formula  space group  system  theory  remark  result  expt.
intermetallic Gd2Ni7  R-3m, no. 166  -  r2SCAN meta-GGA  -  volume per atom 14 Å³/atom  volume = 14.26 Å³/atom (diffraction)
Sc4SiTe3  P2/c, no. 13  -  Meep, on r2SCAN+rVV10  -  extinction ratio of the wire-grid polariser at a wavelength of 248 nm 29.0 dB; wire grid polarizer transmission (248 nm) 45 %  -
manganese vanadium oxide (Mn2V3O8)  C2/m, no. 12  -  r2SCAN+U  without scattering by spins  κ_L along a at 300 K (BTE, r2SCAN+U) 5.16 W m⁻¹ K⁻¹; lattice contribution to the thermal conductivity along b at 300 K (Peierls–Boltzmann equation, r2SCAN with a Hubbard U correction) 5.01 W m⁻¹ K⁻¹; κ_ph ∥ c (300 K, BTE, r2SCAN with Hubbard U) 6.84 W m⁻¹ K⁻¹; lattice thermal conductivity along the most conductive direction at 300 K (BTE, r2SCAN+U) 6.85 W m⁻¹ K⁻¹; average lattice thermal conductivity of the isotopically pure crystal at 300 K (BTE, r2SCAN+U) 5.55 W m⁻¹ K⁻¹  -
9R-BaMnO3(10-14)  R-3m, no. 166  -  r2SCAN+U  -  surface energy per unit area 1.1 J m-2  -
sphalerite ZnTe  -  -  r2SCAN, of the electrons alone, at long wavelengths  -  optical anisotropy Δn 0.000; RI 2.801  refractive index = 3.06 (zincblende, single crystal, at 589 nm, 298 K)
MgZn2-type KNa2  -  -  r2SCAN meta-GGA  -  volume per atom 49 Å³/atom  volume = 49.76 Å³/atom (diffraction)
orthorhombic BaCu2Se2(111)  -  -  r2SCAN meta-GGA  -  surface energy per unit area 0.5 J m-2  -
ZnSnSbAs(10-1)  Cc, no. 9  -  r2SCAN+rVV10  -  surface energy per unit area 0.7 J m-2  -
zirconium nickel tin antimonide (Zr10NiSnSb4)  I422, no. 97  -  the Boltzmann equation for a metal (on r2SCAN's electron-phonon coupling, with PBEsol's spin-orbit correction)  -  conduction-electron mean free path at 300 K calculated with r2SCAN plus any correction for spin-orbit interaction 2.9 nm; r2SCAN electron-phonon resistivity at 300 K, SOC-corrected where applicable 101.16 μΩ·cm; electrical resistivity of a square nanowire 8 nm wide at 300 K (r2SCAN, with any SOC correction) 61.3 μΩ·cm; electron transport relaxation time τ_tr at 300 K (Drude model, r2SCAN, incl. any SOC correction) 10.1 fs; ratio of the resistivity along the least conductive direction to that along the most conductive 3.80; intrinsic (phonon-limited) resistivity along the easy transport direction at 300 K 51.47 μΩ·cm  -
fcc Ni(331)  -  -  r2SCAN meta-GGA  -  surface energy per unit area 2.5 J m-2  Ni (Fm-3m): mean surface energy = 2.28 J/m² (crystal-vapor)
intermetallic TiVW2(112)  Immm, no. 71  -  r2SCAN meta-GGA  -  vacuum work function 4.7 eV  -
wurtzite-stannite Ag2HgSnSe4  -  -  r2SCAN+rVV10  -  volume per atom 28 Å³/atom  volume = 27.13 Å³/atom (diffraction)
ZnGa2GeN4  I-42m, no. 121  -  HSE06 hybrid DFT  -  calculated energy band gap 3.0 eV  ZnGa2GeN4 (alloy, P63mc): band gap = 3.02 eV
thallium copper selenide (TlCu4Se3)  P4/mmm, no. 123  -  r2SCAN meta-GGA  -  enthalpy of formation -0.2 eV/atom  -
CaLaFeWO6  P1, no. 1  -  r2SCAN+U  -  calculated min. direct gap 1.44 eV  -
intermetallic TiGaAl2  P4/mmm, no. 123  spin-orbit: if heavy  phonons alone in r2SCAN, at 300 K  -  electron-phonon resistivity ρ_e-ph at T = 300 K 14.04 μΩ·cm; electron λ_mfp(300 K) 7.2 nm  -